formula  space group  case  method  remark  result  measured
Sr2Ru4Si2AsP  Amm2  -3% [010] uniaxial strain, lateral dimensions fixed  mBEEF  -  density of electronic states g(E) within roughly 0.2 eV on either side of the Fermi level 0.453 states/eV per atom; strain-induced change in total energy 15.53 meV/atom; uniaxial stress (tension positive) -8.683 GPa  -
Cd4SSe2Te  R3m  biaxially strained by +2% in the (10-10) plane  Stillinger-Weber (force field)  without LO-TO splitting  highest Γ-point phonon frequency 346 cm⁻¹  -
ZnSnS2 (zinc tin sulfide)  C2/m  -  r2SCAN  -  formation energy from the elements -0.5 eV/atom  -
ScRuGa intermetallic  P-62m  -  WC  -  cell volume per atom 16 Å3/atom  -
HgMg3O4  P-4m2  -  r2SCAN  -  CBM effective mass 0.34 m₀  -
ordered NiS0.5Te0.5  P-4m2  -  r²SCAN-L  -  formation energy from the elements -0.3 eV/atom  -
SiP  R-3m  biaxially strained by -2% in the (0001) plane  r²SCAN+D3(BJ)  -  unit cell dimension a 3.446 angstrom; c lattice constant 22.82 angstrom; ρ_calc 2.507 g cm⁻³; average nearest-neighbor distance 2.232 angstrom; shortest P–X distance (X in the first shell) 2.232 angstrom; distance from P to its farthest first-shell neighbor 2.232 angstrom  unstrained SiP (Cmc21): density 2.4 g/cm³ (powder)
PtIrNi2Al4 intermetallic  Pmm2  -  AM05  doubtful: the k-mesh, or the interpolation on it, may be too coarse  density of electronic states g(E) within roughly 0.2 eV on either side of the Fermi level 0.339 states/eV per atom  -
ZrHgTe2 (zirconium mercury telluride)  R-3m  -  PET-OMAD-S (machine-learned potential)  -  frequency of the lowest Γ-point optical mode (negative values denote imaginary frequencies) 34.55 cm⁻¹  -
Mg2Lu3In  P-3m1  -  PBEsol  -  calculated E_gap 0.0 eV  -
SnTaNbO6  Cm  -  LDA  -  CBM effective mass 1.02 m₀  -
Ge5Si3  Cm  -1% biaxial strain in the (010) plane  GFN1-xTB (tight binding)  -  strain-induced change in total energy 2.106 meV/atom; average of the two in-plane principal stresses (tension taken as positive) -1.450 GPa  -
Si4S7O  P1  -  MACE-MPA-0 (machine-learned potential)  -  formation energy from the elements -0.8 eV/atom  -
Nb8V  I4/mmm  -  PBEsol  without LO-TO splitting  highest Γ-point phonon frequency 203 cm⁻¹  -
FePd2Cu intermetallic  P4/mmm  ε_[001] = -0.75%, uniaxial  PBEsol+SOC  -  magnetization M 0.9 μB/atom  -
HCl phase III  -  at 1 GPa  rVV10  -  cell volume per atom 16 Å3/atom  HCl (Cmc21) at ambient pressure: volume 19.77 Å³/atom (diffraction)
LuCu4Ga intermetallic  Cmmm  -  r2SCAN  -  total EPC strength λ 0.354; mean free path l_e of conduction electrons at 300 K 9.997 nm  -
Mg3InGe8  R-3m  -  PBEsol  -  C33 88.63 GPa; C44 19.99 GPa; isotropic Poisson ratio (VRH) 0.288; polycrystalline longitudinal elastic wave velocity v_l 4.255 km s⁻¹; transverse elastic wave velocity in the polycrystal 2.323 km s⁻¹; θ_D from elastic constants 277.9 K  -
In6N2PAs3  P3m1  -  MACE-MPA-0 (machine-learned potential)  -  C44 19.83 GPa; isotropic Poisson ratio (VRH) 0.340; estimated Vickers hardness (empirical correlation) 3.391 GPa; polycrystalline longitudinal elastic wave velocity v_l 4.096 km s⁻¹; transverse elastic wave velocity in the polycrystal 2.015 km s⁻¹; θ_D from elastic constants 232.5 K  -
Ag2SnGeBr6  R3  -  PBEsol  doubtful: two programs disagree under PBEsol  hole effective mass (harmonic mean over directions) 0.664 m₀; transverse elastic wave velocity in the polycrystal 0.821 km s⁻¹; θ_D from elastic constants 90.36 K  -
In3P2As  C222  -  GFN1-xTB (tight binding)  -  cell volume per atom 27 Å3/atom  -
ZrTi2CuIn2 intermetallic  I4/mmm  -  MACE-MPA-0 (machine-learned potential)  -  frequency of the lowest Γ-point optical mode (negative values denote imaginary frequencies) 51.15 cm⁻¹  -
Cu2HgSiS4  I-42m  -  r2SCAN  -  ρ_calc 5.231 g cm⁻³; average nearest-neighbor distance 2.239 angstrom; unit cell dimension a 5.469 angstrom; c lattice constant 10.27 angstrom; ⟨d_NN⟩ (S site, 4-fold coordination) 2.332 angstrom  Cu2HgSiS4 (orthorhombic, Pmn21): density 5.2271 g/cm³ (X-ray density)
RbCrS2  R3m  -2% biaxial strain in the (10-10) plane  r2SCAN  without LO-TO splitting  highest Γ-point phonon frequency 339 cm⁻¹  -
PbSbNO2  Ima2  -  r2SCAN  -  cell volume per atom 13 Å3/atom  -
Ta8MnMo intermetallic  P-1  at 2.5 GPa  r2SCAN  -  frequency of the lowest Γ-point optical mode (negative values denote imaginary frequencies) 109.8 cm⁻¹  -
Hf2W3Mn intermetallic  R-3m  constrained to the Hf2Cr3Mn lattice  optPBE-vdW  -  calculated E_gap 0.0 eV  -
Li2CuP (lithium copper phosphide)  F-43m  -  r²SCAN+D4  -  calculated direct gap E_g,dir 2.045 eV  -
MgCo2B2  I4/mmm  -  HISS+SOC  -  density of electronic states g(E) within roughly 0.2 eV on either side of the Fermi level 0.132 states/eV per atom  -
NaBrF2  P6_3/mmc  -  PBEsol  -  hole effective mass (harmonic mean over directions) 1.293 m₀  -
KNaTeBr4Cl2  C2  -  PBEsol  without LO-TO splitting  highest Γ-point phonon frequency 245 cm⁻¹  -
Ga4Al2SbAs5  C2  -  HSE06  -  cell volume per atom 19 Å3/atom  -